Simulation summary

r2SCAN+D3(BJ) gives orthorhombic scandium sesquisulfide (Fddd, no. 70) (biaxial ε_∥ = -1.2%, (001) plane) an atomic volume of 20.5 Å3/atom.
MACE-MPA-0 (machine-learned potential) gives monoclinic Nb2BiN6 (C2/m, no. 12) (remark: doubtful: it relaxed to a cell whose proportions differ from the given one's by over 8%) an atomic volume of 14.0 Å3/atom.
r2SCAN+SOC gives trigonal In5GaAs4Sb2 (P3m1, no. 156) an atomic volume of 29.7 Å3/atom.
HSE06 hybrid DFT predicts that LaBiAl2O6 (P-3m1) has an atomic volume of 13.1 Å3/atom.
Experiment gives VB2 (P6/mmm) a volume of 7.93 Å³/atom (295 K, diffraction). DFT (PBEsol) gives AlB2-type vanadium diboride an atomic volume of 7.7 Å3/atom.
DFT (PBEsol) gives orthorhombic Ag12In3Au (Fmm2, no. 42) an atomic volume of 17.4 Å3/atom.
HSE06 hybrid DFT gives trigonal RbCdBiBr6 (P312, no. 149) an atomic volume of 39.7 Å3/atom.
DFT (PBEsol) predicts that CdSnCl6 (P312) has an atomic volume of 24.2 Å3/atom.